Calculated properties

We ran r²SCAN+SOC on Mn2Al2Ge (P-3m1) and found that its magnetic moment is 1.03 μ_B/atom.

When CuRbS (I4/mmm) is calculated with DFT (r2SCAN), the mass per unit volume is 3.053 g cm⁻³, the mean nearest-neighbour (NN) spacing is 2.521 Å, the a-axis length is 10.89 Å, the c is 6.644 Å and the ⟨d⟩ from the S site to its 2 NNs is 2.131 Å.

In experiments on RbLaF4 (Pnma), the volume is 16.84 Å³/atom (295 K, diffraction). When RbLaF4 (P4/mmm) is calculated with TM, the atomic volume is 18.1 Å³ per atom.

In the lab, SnBr4 (P21/c) shows a density of 3.7 g/cm³ (298 K). When tetrabromostannane (SnBr4) (P-43m) is calculated with HSE06+D3, the mass per unit volume is 3.466 g cm⁻³, the mean nearest-neighbour (NN) spacing is 2.448 Å, the a-axis length is 5.944 Å and the Br-site bond distance averaged over the first neighbor shell is 2.448 Å.

When Si11Sn (P-4m2) is calculated with TPSS (remark: doubtful: it includes the strain energy of another functional's geometry), the formation energy from the elements is 0.06 eV per atom.

We ran hybrid DFT (HSE06) on YCuMnGe2 (I-4m2) (+1.5% uniaxial strain along [110]) and found that its calculated bandgap energy is 0.00 eV.

We ran DFT (PBEsol) on Ca3SbIBr2 (P4/mmm) and found that its lowest zone-center optical phonon frequency (negative if imaginary) is 11.93 cm-1.

We ran M06-SX on AuMgPdY (F-43m) and found that its calculated bandgap energy is 0.00 eV.

We ran SevenNet-l3i5 (machine-learned potential) on PbS3Sn (C2/m) and found that its lowest zone-center optical phonon frequency (negative if imaginary) is -49.16 cm-1.

When Bi12O20Sn (I23) (-3.6% [111] uniaxial strain) is calculated with hybrid DFT (HSE06), the atomic volume is 16.3 Å³ per atom.

When Ta (Im-3m) (+2.4% uniaxial strain along [111], other dimensions held) is calculated with WC, the in-plane ρ0 × λ (⊥ c) is 4.305 10⁻¹⁶ Ω m² and the ρ0λ along c is 4.235 10⁻¹⁶ Ω m².

When As2B5Bi2Sb (R3m) (+2% biaxial strain parallel to (0001), zero out-of-plane strain) is calculated with B1WC, the calculated bandgap energy is 1.00 eV.

When Zr2Co2Ag (Immm) (-0.75% biaxial strain in the (001) plane) is calculated with DFT (r2SCAN) (remark: without LO-TO splitting), the highest phonon wavenumber at q = 0 (without LO–TO splitting) is 311 cm-1.

When Br2CdI2Pb (C2/m) is calculated with HSE06+D3(BJ), the formation energy from the elements is -1.07 eV per atom.

When SSeZr3 (Cmcm) is calculated with hybrid DFT (HSE06), the formation energy from the elements is -1.29 eV per atom.

When Ca3In2Mg3 (P-62m) is calculated with DFT (r2SCAN) (remark: doubtful), the density of electronic states g(E) within roughly 0.2 eV on either side of the Fermi level is 0.503 states/eV per atom.

We ran DFT (r2SCAN) on Ca4Zr3PbO12 (Im-3m) and found that its electron effective mass m* is 0.37 m0.

We ran vdW-DF2 on Cd2O8Sn3 (C2/m) and found that its electron effective mass m* is 0.16 m0.

We ran DFT (r2SCAN) on Sc3PtGa2Al3 (P-62m) and found that its phonon-limited basal-plane resistivity at 300 K is 41.39 μΩ cm, its 300 K lattice-scattering resistivity along c is 20.28 μΩ cm, its EPC constant λ is 0.160 and its average distance an electron travels between collisions at 300 K is 12.73 nm.

We ran HSE06+D3(BJ) on AuOCl (P-1) and found that its calculated bandgap energy is 1.46 eV.

When Si7Zr (Fm-3m) (in the ZrAl7 lattice) is calculated with hybrid DFT (HSE06), the calculated bandgap energy is 0.00 eV.

When unstrained MgTa2O6 (P42/mnm) is measured, the band gap is 4.28 eV (absorption edge in optical transmission). When magnesium ditantalate (MgTa2O6) (P42/mnm) (biaxial ε∥ = +1.5%, (001) plane) is calculated with TASK, the calculated bandgap energy is 3.93 eV.

We ran PET-OMat-S (machine-learned potential) on Ru3Zn (P-6m2) (biaxial ε∥ = +1%, (10-10) plane) (remark: without LO-TO splitting) and found that its highest phonon wavenumber at q = 0 (without LO–TO splitting) is 275 cm-1.

When Te8Ti3Zr (R-3m) (-1% [1-100] uniaxial strain) is calculated with rVV10, the atomic volume is 29.6 Å³ per atom.

Experimentally, Cs3S4Ta (Pnma) has a volume of 35.46 Å³/atom (153 K, diffraction). When Cs3S4Ta (I-43m) is calculated with hybrid DFT (HSE06), the atomic volume is 38.4 Å³ per atom.

When BiLaNa2S4 (P2/m) is calculated with DFT (PBEsol) (remark: without LO-TO splitting), the highest phonon wavenumber at q = 0 (without LO–TO splitting) is 259 cm-1.

We ran PET-OMat-S (machine-learned potential) on MnRuCoAl (F-43m) and found that its lowest zone-center optical phonon frequency (negative if imaginary) is 220.7 cm-1.

We ran DFT (PBEsol) on CsLiCdSe2 (I-4m2) and found that its mh* (harmonic average over directions) is 0.504 m0, its G_VRH is 15.12 GPa, its Young's modulus (Voigt–Reuss–Hill average) is 37.63 GPa, its stiffness matrix element C11 is 55.25 GPa and its stiffness matrix element C12 is 10.24 GPa.

When GeCu2O4 (Fddd) (+2% biaxial strain in the (110) plane) is calculated with PBEsol+SOC, the magnetic moment is 0.00 μ_B/atom.

We ran DFT (PBEsol) on AlF6KSn (P1) (remark: doubtful) and found that its mh* (harmonic average over directions) is 2.147 m0.

When S4Se2Sn2Zr (P3m1) (3 GPa) is calculated with rSCAN, the calculated bandgap energy is 0.77 eV.

We ran r²SCAN+rVV10 on GaAl3As2PSb (Cm) and found that its formation energy from the elements is -0.46 eV per atom.